{"compound": "tetragonal Ga2AlPAs2", "space_group": "I-4m2, tetragonal", "system": "[100] axis strained uniaxially by +1%", "method": "DFT-PBEsol", "remark": "doubtful", "static dielectric constant": 13.3}
{"compound": "monoclinic ScClBr2", "space_group": "C2/m, monoclinic", "method": "rVV10", "hole mass (harmonic mean over directions) [m_e]": 1.105, "shear modulus (Hill average) [GPa]": 8.01, "Young's modulus (Hill average) [GPa]": 20.58, "highest zone-centre vibration of the computed cell [cm⁻¹]": 309.9, "Poisson's ratio (Hill average)": 0.285}
{"compound": "monoclinic SiGe", "space_group": "Cm, monoclinic", "method": "DFT-PBEsol", "remark": "without LO-TO splitting", "highest zone-center phonon frequency [cm⁻¹]": 475, "measured": "Si0.5Ge0.5 (diamond-type random alloy, Fd-3m): highest zone-centre phonon 490 cm⁻¹ (film, 300 K, Raman scattering)"}
{"compound": "tetragonal NiCrBaAs2", "space_group": "I-4m2, tetragonal", "system": "(100)-plane biaxial strain: +2.4%", "method": "PBEsol+DMFT", "largest lasting moment of a d shell in the paramagnet [μB]": 2.435, "largest instantaneous moment of a d shell [μB]": 3.069}
{"compound": "tetragonal CaRbCsH4", "space_group": "I4mm, tetragonal", "system": "+3% shear deformation between [100] and [001]", "method": "DFT-PBEsol", "energy relative to the unstrained cell [meV/atom]": 0.527, "shear stress [GPa]": 0.263}
{"compound": "m-HfO2", "method": "DD-RSH-CAM", "calculated smallest direct gap [eV]": 6.754, "measured": "smallest direct gap 5.61 eV (monoclinic, powder, 300 K, diffuse reflectance)"}
{"compound": "wurtzite ZnO", "method": "PET-MAD-S 1.6 (machine-learned potential)", "volume [Å³ per atom]": 11.8, "measured": "volume 11.90 Å³/atom (298 K, diffraction)"}
{"compound": "rhombohedral BiCdBaBr", "space_group": "R-3m, rhombohedral", "method": "DFT-r2SCAN", "volume [Å³ per atom]": 36.3}
{"compound": "SrCaSb2O4Cl2", "space_group": "Amm2", "method": "DFT (LDA)", "formation energy [eV per atom]": -2.43}
{"compound": "trigonal GaPGeS", "space_group": "P3m1, trigonal", "method": "r2SCAN+D3(BJ)", "lattice constant a [Å]": 3.613, "lattice constant c [Å]": 7.727, "density [g/cm³]": 3.905, "mean distance to the nearest neighbour [Å]": 2.332, "mean distance from Ga to its 4 nearest neighbours [Å]": 2.354}
{"compound": "rhombohedral Cd4Mg3S5Se2", "space_group": "R3m, rhombohedral", "method": "DFT-PBEsol", "remark": "without LO-TO splitting", "highest zone-center phonon frequency [cm⁻¹]": 375}
{"compound": "rhombohedral AlYO3", "space_group": "R-3c, rhombohedral", "method": "DFT-HSE06", "calculated band gap [eV]": 6.76}